compound; space group; measured; functional; result
O1 S1 Zr1; No. 59; O1 S1 Zr1 (P213): volume = 15.40 Å³/atom (diffraction); DFT (PBE); mean atomic volume 21.4 Å3/atom
α-Zr2N2S; -; volume = 14.43 Å³/atom (diffraction); r2SCAN meta-GGA; mean atomic volume 14.6 Å3/atom
Al1 Bi2 Cr1 O6; No. 7; -; r2SCAN+U; formation energy from the elements -2.10 eV atom⁻¹
ordered Cs0.5Rb0.5Au; No. 189; -; DFT (PBE); "ρ_calc 5.54 g/cm³; ΔE vs. competing phases 27 meV per atom; cohesive energy per atom 2.18 eV atom⁻¹"